First-principles data

When Sr(NO3)2 (strontium nitrate) in Pa-3, no. 205 is calculated with r2SCAN, the volume per atom is 13.0 Å3/atom. In the lab, it shows a volume of 13.09 Å³/atom (diffraction).
We ran r2SCAN on Sr3Cu2F12 (strontium copper fluoride) in Ia-3d, no. 230 and found that its E_f is -3.01 eV per atom.
When Cs2Sc6S9 (cesium scandium sulfide) in P-62m, no. 189 (no spin) is calculated with r2SCAN+rVV10, the E_f is -2.10 eV per atom.
When AcRuGe3 (actinium ruthenium germanide) in Pm-3n, no. 223 is calculated with r2SCAN, the E_f is -0.51 eV per atom.
We ran r2SCAN+rVV10 on BiGaHf2Ti4O16 in P2/c, no. 13 and found that its E_f is -3.00 eV per atom.
We ran r2SCAN on the (100) surface of half-Heusler YAuSn in F-43m and found that its γ_surf is 1.20 J/m².
When the (201) surface of LuGaZrSn4O13 in C2/m is calculated with r2SCAN (remark: may be polar), the γ_surf is 1.30 J/m².
We ran LDA on intermetallic Zr2Os3Ga in P63/mmc, no. 194 and found that its calculated Eg is 0.00 eV.
When ordered Ge0.25Si0.75 in R-3m, no. 166 is calculated with HSE06, the calculated lowest direct bandgap is 0.94 eV and the calculated E_gap with SO coupling is 0.91 eV.
When MgSc6C2O6 in Fm-3m, no. 225 is calculated with r2SCAN, the D_calc is 3.90 g cm⁻³, the energy above the lowest-energy combination of other phases is 36 meV/atom and the cohesion energy is 6.67 eV per atom.
When the (110) surface of Sr2Ca3Cr2O7 in Immm is calculated with r2SCAN, the γ_surf is 0.98 J/m².
We ran r2SCAN on the (331) surface of IrPt6Ge (iridium platinum germanide) in Fm-3m, no. 225 and found that its γ_surf is 1.65 J/m².
When YGeTe3 in R-3, no. 148 is calculated with r2SCAN, the volume per atom is 35.3 Å3/atom.
When CdBeTe2 (cadmium beryllium telluride) in P3m1, no. 156 is calculated with a search for surface states (r2SCAN+rVV10) (remark: a learned potential puts a cut that couldn't be used 0.32 J/m² lower; the crystal distorts in a learned potential), the calculated energy range of the band gap covered by surface states is 0.65 eV.
When the (101) surface of Li4(C2)(CN2) in P4/mmm is calculated with r2SCAN, the valence band maximum below the vacuum level is 5.02 eV.
When ThSiS4 (101) in I41/acd, no. 142 is calculated with r2SCAN, the γ_surf is 0.35 J/m².
When the (001) surface of Pb2MgZn7Sn2O8 in P1 is calculated with r2SCAN (remark: on the MgO side of (001), O next to Mg, H to O), the final-state energy for H2O dissociation onto adjacent sites (r2SCAN) is -1.57 eV.
When Hf2Ti4HgC4Cl3 in P-3m1, no. 164 is calculated with PBEsol, the E_f is -1.16 eV per atom.
When beta-Ga2O3 in C2/m is calculated with HSE06, the E_f is -1.96 eV per atom. Experimentally, it has a formation enthalpy of -2.24 eV/atom (298 K).
We ran DD-r2SCANH on K2NiF4-type dicalcium silicate and found that its DD-r²SCANH direct–fundamental gap difference Eg,dir − Eg is 0.83 eV.
When Ba3Ge2N2 in P21/m, no. 11 is calculated with r2SCAN+rVV10, the volume per atom is 25.6 Å3/atom. When it is measured, the volume is 25.83 Å³/atom (diffraction).
We ran HSE06 on ZnAl2SiAs4 in I-4, no. 82 and found that its net magnetic moment μ is 0.00 Bohr magnetons per atom.
We ran r2SCAN on pyrochlore holmium titanate (no spin) (remark: 4f levels left out) and found that its calculated Eg is 3.27 eV.
We ran r2SCAN on YHfB4 (yttrium hafnium boride) in P6/mmm, no. 191 and found that its calculated Eg is 0.00 eV.